DFT (r2SCAN) run on ScNb3B8 in P6/mmm finished: atomic volume = 9.4 Å³ per atom
r²SCAN+U run on Li5Mn4O10 in C2 (remark: the magnetic order is undecided) finished: maximum local magnetic moment = 3.23 μ_B, magnetisation μ0M = 0.07 T, energy gain of the FM state over the most stable alternative spin configuration = -2 meV per magnetic atom
r²SCAN+rVV10 run on InSiSe3 in P-31m finished: total magnetic moment per atom = 0.00 μ_B/atom
r²SCAN+rVV10 run on CsReF4 in I4/mcm finished: atomic volume = 19.8 Å³ per atom
HSEsol run on LaGaN2 in I-42d finished: theoretical smallest direct band-gap energy Eg,dir = 3.17 eV, mass density = 6.98 g cm⁻³
r²SCAN+rVV10 run on PtUN2Br2 in Pmma finished: atomic volume = 19.5 Å³ per atom
PBEsol+DMFT at 600 K with a fixed double counting run on Mn3Cu3GeAs2 in P-62m, double counting: fixed, kelvin: 600 finished: magnetic-ion share of the DMFT DOS at the gap edge where that share is smaller (0 if gapless or if a wide band sets the gap) = 0.0 %
r²SCAN+rVV10 run on PbF2 in P4/nmm finished: atomic volume = 15.3 Å³ per atom [experiment: PbF2 (Fm-3m): volume 17.38 Å³/atom (diffraction)]
r²SCAN+rVV10 run on SrZnSb2 in P4/nmm finished: heat of formation = -0.69 eV per atom
r²SCANh run on La3CdAlS7 in P63 finished: heat of formation = -2.04 eV per atom
DFT-PBE run on Li2AlB2 in P-6m2 finished: atomic volume = 12.4 Å³ per atom
HSE06+D3 run on AgSbTeSe in R3m finished: total magnetic moment per atom = 0.00 μ_B/atom
DFT (r2SCAN) run on Cu2Ni3O5 in C2/c finished: heat of formation = -0.97 eV per atom
DFT (r2SCAN) run on LiCa2LuO4 in Fmm2 finished: heat of formation = -3.17 eV per atom
DFT (r2SCAN) run on NaScCl3 in Fddd finished: heat of formation = -2.09 eV per atom
DFT (r2SCAN) run on Hf2MnIr in P4/mmm finished: heat of formation = -0.59 eV per atom